Computed values

| formula | symmetry | system | measured | functional | result |
|---|---|---|---|---|---|
| FePtSb | P-62m | - | - | GGA-PBE | density of states within about 0.2 eV of the Fermi level 1.099 states/eV per atom; spin polarisation near the Fermi level -57.79 %; largest spin moment on one atom 2.646 μB |
| NiAs-type AlAs | - | - | AlAs (F-43m): volume = 22.67 Å³/atom (diffraction) | DFT-LDA | volume 18 Å³/atom |
| AsBN2 | R3m | - | - | r2SCAN+rVV10 | volume 12 Å³/atom |
| NbO2 | C2/m | (001)-plane biaxial strain: +2.25% | - | WC | energy relative to the unstrained cell 17.18 meV/atom; mean in-plane stress, positive in tension 8.816 GPa |
| CoNi3O4 | P2/m | ε_[100] = -1.5%, uniaxial | - | rigid-ion Morse (force field) | energy relative to the unstrained cell 1.865 meV/atom; uniaxial stress, positive in tension -4.295 GPa |
| FeCo2Ni3 | P4mm | - | - | r²SCAN | calculated band gap 0.0 eV |
| GaSBr | Pmmn | -3.6% uniaxial deformation along [010], cell otherwise fixed | - | revPBE+D3 | calculated band gap 1.3 eV |
| Si2CGe | Pmn21 | +3.6% shear deformation between [001] and [010] | - | vdW-DF-cx | density of states within about 0.2 eV of the Fermi level 0.131 states/eV per atom |